{"compound": "La4Cu8As5P", "space_group": "C2", "method": "DFT-HSE06", "calculated band-gap energy [eV]": 0.00}
{"compound": "VCl3", "space_group": "P-31m", "system": "sheet, 2 layers", "method": "DFT-PBEsol", "calculated band-gap energy [eV]": 0.00, "measured": "VCl3 (R-3): band gap 2.08 eV (film, 1 layer, 4.3 K, scanning tunnelling spectroscopy)"}
{"compound": "(010)-oriented Na2US3 surface", "space_group": "C2/m", "system": "film 11.9 angstroms in thickness", "method": "DFT-HSE06", "calculated band-gap energy [eV]": 2.05}
{"compound": "InAl5", "space_group": "P2/m", "method": "DFT-HSE06", "calculated band-gap energy [eV]": 0.00}